First-principles data

r2SCAN+rVV10 run on CsNbB2O6 [Pmn21] finished: cell volume per atom = 14.5 Å^3/atom; vs lab value: volume 14.58 Å³/atom (diffraction)
r2SCAN run on SiHS [R3] finished: cell volume per atom = 22.1 Å^3/atom
r2SCAN run on A15 AuV₃ finished: cell volume per atom = 14.6 Å^3/atom; vs lab value: AuV3 (Pm-3m): volume 15.57 Å³/atom (diffraction)
PBE run on PtMg₂Si [P6₃/mmc] finished: cell volume per atom = 17.2 Å^3/atom; vs lab value: volume 16.73 Å³/atom (diffraction)
PBE run on ZrB [P6̄m2], treated as non-magnetic finished: cell volume per atom = 13.7 Å^3/atom
r2SCAN run on ZnNi₂HfSb₂ [I4̄2d] finished: cell volume per atom = 18.1 Å^3/atom
r2SCAN run on Ba₂CdB₂O₆ [R3̄m] finished: cell volume per atom = 13.6 Å^3/atom
r2SCAN+U run on VCrO₃F [P2₁] finished: cell volume per atom = 10.1 Å^3/atom
r2SCAN+rVV10 run on In₂BeAt₄ [Fddd] finished: cell volume per atom = 42.6 Å^3/atom
r2SCAN+U run on CrCoCsF₆ [Imma] finished: cell volume per atom = 15.5 Å^3/atom
HSE06 run on BeCaSiO₄ [I4̄] finished: cell volume per atom = 11.9 Å^3/atom
r2SCAN run on Be₈Ni₉Y₂ [R3̄m] finished: cell volume per atom = 11.1 Å^3/atom
r2SCAN run on Ru₂USi₂ [I4/mmm], treated as non-magnetic finished: cell volume per atom = 16.1 Å^3/atom; vs lab value: Ru2USi2 (I4/mmm): volume 17.16 Å³/atom (diffraction)
PBE run on tetragonal LiYO2 [I41/amd] finished: cell volume per atom = 13.0 Å^3/atom; vs lab value: LiYO2 (P21/c): volume 12.87 Å³/atom (diffraction)
r2SCAN+rVV10 run on HgAg₃KS₃ [P6̄c2] finished: cell volume per atom = 23.7 Å^3/atom
r2SCAN run on GdPtIn2 [Cmcm] finished: cell volume per atom = 22.3 Å^3/atom
r2SCAN run on cubic SmH₂ finished: cell volume per atom = 12.9 Å^3/atom; vs lab value: volume 12.95 Å³/atom (diffraction)
r2SCAN+rVV10 run on WTe₂ [R3̄m] finished: cell volume per atom = 26.1 Å^3/atom
r2SCAN+rVV10 run on Ge₂W₅As₂Te₁₀ [P6̄m2] finished: cell volume per atom = 25.4 Å^3/atom
r2SCAN run on BeNi₃Co₂ [P4/mmm] finished: cell volume per atom = 10.0 Å^3/atom
r2SCAN run on GdLuO3 [Pnma] finished: cell volume per atom = 12.7 Å^3/atom
r2SCAN+rVV10 run on MnRbO₂ [C2/m] finished: cell volume per atom = 14.0 Å^3/atom
r2SCAN+rVV10 run on Sn₃CoRb [P6₃/mmc] finished: cell volume per atom = 33.2 Å^3/atom
PBE run on InLi₃ [P2₁/m] finished: cell volume per atom = 18.8 Å^3/atom